Simulation summary

When La$_{3}$ScO$_{6}$ [R3, No. 146] is calculated with MACE-MPA-0 (machine-learned potential), the mean atomic volume is 16.0 Å³/atom. We ran PBEsol on InAu$_{2}$Bi [Cm, No. 8] and found that its mean atomic volume is 23.8 Å³/atom. When ordered Cd$_{0.4}$Hg$_{0.6}$S$_{0.4}$Te$_{0.6}$ [Cm, No. 8] is calculated with PBEsol, the mean atomic volume is 30.5 Å³/atom. We ran SevenNet-0 (machine-learned potential) on Ti3Fe2Ga [P4/mmm] and found that its mean atomic volume is 14.1 Å³/atom. We ran r2SCAN on AlGa$_{3}$Se$_{3}$S$_{2}$ [Cm, No. 8] and found that its mean atomic volume is 20.6 Å³/atom. We ran PET-OMat-S (machine-learned potential) on NiIn$_{2}$Te$_{4}$ [C2, No. 5] and found that its mean atomic volume is 33.0 Å³/atom. We ran r2SCAN on SmTl [Pm-3m] and found that its mean atomic volume is 30.4 Å³/atom. Measurements on it find a volume of 28.09 Å³/atom (diffraction). When BaSrCa$_{2}$Bi$_{2}$S [Fmm2, No. 42] is calculated with PET-OMAD-S (machine-learned potential), the mean atomic volume is 34.2 Å³/atom. We ran r2SCAN on Rb$_{2}$IrClBr$_{5}$ [I4mm, No. 107] and found that its mean atomic volume is 31.1 Å³/atom. We ran SevenNet-l3i5 (machine-learned potential) on BeGeN2 [Pna21] and found that its mean atomic volume is 9.4 Å³/atom. When VB [P2$_{1}$/m, No. 11] is calculated with r2SCAN, the mean atomic volume is 9.0 Å³/atom. In experiments on VB (Cmcm), the volume is 9.16 Å³/atom (295 K, diffraction). We ran PBEsol on Ga4NPAs2 [I-42m] and found that its mean atomic volume is 18.7 Å³/atom.